How well do first-principles methods describe C2H7N4SBr (P-1)?

Volume: calculated: r2SCAN+rVV10 10.84 Å³/atom | expt.: 11.47 Å³/atom (295 K, diffraction)